Calculated properties

r²SCAN+rVV10 gives an atomically thin sheet of CdI2-type hafnium(IV) selenide (4-layer) an ionization potential of 5.88 eV.
HSE06@PBE predicts that a (010)-oriented surface of YNbO4 (yttrium orthoniobate) (Imm2) (film 13.2 angstroms in thickness) has an ionization potential of 7.85 eV.
revPBE predicts that an atomically thin sheet of Sn3CdO4 (remark: doubtful: the average over energy may be far from the value at the Fermi level itself, and can even change the other way) has a density of states within about 0.4 eV of the Fermi level of 0.003 states/eV per atom.
HSE06@PBE predicts that an atomically thin sheet of B2O3 (boric oxide) (R-3c) (2-layer) has an ionization potential of 8.70 eV.
rev-vdW-DF2 gives an atomically thin sheet of ordered Sn0.5Ge0.5Se0.5Te0.5 (Pmc2_1) (3-layer) (remark: doubtful) an ionization potential of 4.43 eV.
LDA gives the (11-20) surface of MgPbO3 (R3c) (5.4 Å film) (remark: doubtful: it includes the strain energy of another functional's geometry) a surface energy of 1.49 J/m².
PET-MAD-S 1.6 (machine-learned potential) predicts that Ag3GaMg8Li4 (Pm-3m) has a transverse speed of sound in a polycrystal of 2.986 km/s and an elastic Debye temperature of 375.1 K.
PBE predicts that AgNa3O (Pm-3m) has a mean electron mass of 0.19 electron masses.
PBE gives a (11-20)-oriented Sn2Pb3S4Se surface (R3m) (film 8.5 angstroms in thickness) a calculated band gap of 1.13 eV.
PBE+D3(BJ) predicts that a sheet of TaMoS4 (Cm) (2 layers) has a mean distance to the nearest neighbour of 2.423 Å, a height between the outermost atoms of 9.055 Å and a mean spacing of the layers of 5.915 Å.
PBE+D3(BJ) predicts that neutral S_Se (site 1 of 2) in Pt3Se4S2 (R3) (cell size N_atoms = 36) has a mean outward shift of the defect site's first shell of neighbours of -0.031 Å and a largest shift of a host atom of 0.037 Å.
LDA (VWN) gives VWS2Se2 (P3m1) a density of states within about 0.4 eV of the Fermi level of 0.436 states/eV per atom.
r2SCAN gives Al2GaIn3As6 (Pm) a volume of 25.5 Å³ per atom.
PBEsol predicts that a (010)-oriented AuPd2Mn3 surface (Cmmm) (film 6.0 angstroms in thickness) has a mean distance to the nearest neighbour of 2.685 Å, a distance between the film's outermost nuclei of 4.277 Å and a shortest distance between two atoms of 2.655 Å.
PBE gives Mo_W in delta-tungsten mononitride (P-6m2) (with 25% molybdenum) a density of states within about 0.4 eV of the Fermi level of 0.520 states/eV per atom.
PBE gives Al2LaCeSi2 (Imm2) a net moment of 0.15 μB per atom.
PBE+D3(BJ) gives ReTaS4 (Pm) a mean spacing of the layers of 6.017 Å.
HSE06@PBE predicts that a (110)-oriented zinc-blende gallium(III) arsenide surface (F-43m) (film 12.2 angstroms in thickness) has a calculated smallest direct gap of 1.408 eV. When bulk GaAs (F-43m) is measured, the band gap is 1.42 eV (298 K, direct).
PBE+D3 gives Te_I (site 1 of 2) in 4H-cadmium(II) iodide (P6_3mc) (sublattice concentration 1/16) a calculated widest gap near the Fermi level of 1.723 eV and a calculated gap between filled and empty levels of 0.000 eV. As measured, undoped CdI2 (P63mc) has a band gap of 3.47 eV (an indirect gap, at an unstated temperature, from the absorption edge).
PBEsol gives ordered Ta0.5Nb0.5C (P4/mmm) a lattice constant a of 3.147 Å, a lattice constant c of 4.433 Å, a density of 11.27 g/cm³, a mean distance to the nearest neighbour of 2.217 Å and a shortest distance between two atoms of 2.217 Å.
PBEsol predicts that neutral V_S in a sheet of TaS2 (tantalum(IV) sulfide) (supercell size: 36 atoms, chemical potential limit: S-rich) (remark: doubtful) has a defect formation energy of 2.31 eV.
SevenNet-0 (machine-learned potential) gives a neutral Nb-on-P antisite (next to 2 Nb and 4 Ta) in TaNbP2 (Imm2) (36-atom cell, from the pure elements) a defect formation energy of 3.84 eV.
PBEsol predicts that the (110) surface of TiRuO4 (I41md) (4.6 Å film) has a surface energy of 1.34 J/m².
TPSS predicts that ordered PtSi0.25Ge0.75 (Pm) (remark: doubtful: it includes the strain energy of another functional's geometry) has an energy of formation of -0.50 eV per atom.